According to HSE06, InBiO4 (Cmmm) has a calculated band-gap energy of 1.0 eV.
At the GW (G0W0@r²SCAN) level, Ag2CdSnBr6 (R3) (on the lattice of Na2CdSnBr6) shows a calculated band-gap energy of 3.5 eV.
According to HSE06, tetragonal AlB$_4$N$_5$ (I$\bar{4}$m2) (P = 2.5 GPa) has a calculated band-gap energy of 4.6 eV.
At the DD-r²SCANH level, NaLiZnSnSe4 (Pc) shows a calculated band-gap energy of 3.1 eV.
According to GGA-PBEsol, orthorhombic Pb$_2$Cd$_2$SSe$_2$Te (Amm2) has a calculated band-gap energy of 0.7 eV.
At the HSE06 level, rhombohedral B$_2$PSb (R3m) shows a calculated band-gap energy of 0.9 eV.
According to HSE06, tetragonal In$_2$AuZr (P4/mmm) has a calculated band-gap energy of 0.0 eV.
According to HSE06, orthorhombic CrTa$_3$ (Immm) has a calculated band-gap energy of 0.0 eV.
At the HSE06 level, monoclinic AlLiMg$_2$Se$_4$ (Cm) shows a calculated band-gap energy of 2.9 eV.
At the r²SCAN level, AuAgO2 (Pmna) shows a calculated band-gap energy of 0.4 eV.
At the HSE06 level, trigonal Al$_3$InN$_4$ (P3m1) ((0001) biaxial strain, ε$_∥$ = +2.4%, ε$_⊥$ = 0) shows a calculated band-gap energy of 2.6 eV.
At the rVV10 level, tetragonal CrV$_3$Mo$_2$Nb$_2$C$_4$ (I4mm) shows a calculated band-gap energy of 0.0 eV.
At the DSH level, tetragonal MgS (P4$_2$/mnm) ((110) biaxial strain, ε$_∥$ = +2%, ε$_⊥$ = 0) shows a calculated band-gap energy of 5.3 eV.
At the HSE06 level, ZrFeIrIn (F-43m) shows a calculated band-gap energy of 1.0 eV.
According to HSE06, orthorhombic Sr$_3$SSe$_2$ (Immm) has a calculated band-gap energy of 3.2 eV.
According to LDA, monoclinic Pt$_6$SiGe$_3$ (C2/m) (ε = +1.6% along [100], all other strain components zero) has a calculated band-gap energy of 0.0 eV.
According to LC-ωPBE, monoclinic CoAs$_2$ (-1% axial strain in the [010] direction) has a calculated band-gap energy of 3.9 eV. As measured, unstrained CoAs2 (P21/c) has a band gap of 0.35 eV (thermal gap, approximate).
At the HSE12 level, NiAs-type MgSe (P6$_3$/mmc) (ε$_{biax}$ = -1.5% in the (0001) plane) shows a calculated band-gap energy of 3.6 eV. In experiments on unstrained MgSe (zinc blende, F-43m), the band gap is 4.05 eV (300 K).
At the HSE06 level, monoclinic Cu$_4$NiCo (P2/m) shows a calculated band-gap energy of 0.0 eV.
According to HSE06, AlRhF6 (R-3) (+3% uniaxial strain along [1-100], other dimensions held) has a calculated band-gap energy of 4.3 eV.
At the r²SCAN level, ε-SnCu$_3$ (Pmmn) ((010) biaxial strain, ε$_∥$ = -3.6%, ε$_⊥$ = 0) shows a calculated band-gap energy of 0.0 eV. Measurements on unstrained SnCu3 (Cmcm) find a band gap of 0 eV (metallic, no gap).
At the r²SCAN level, orthorhombic NiAgHf$_2$ (Amm2) shows a calculated band-gap energy of 0.0 eV.
At the TM level, trigonal TiHf$_2$Se$_3$Te$_3$ (P3m1) (P = 1 GPa) shows a calculated band-gap energy of 0.0 eV.
According to sX-LDA, LaZnSi (P-6m2) has a calculated band-gap energy of 0.0 eV.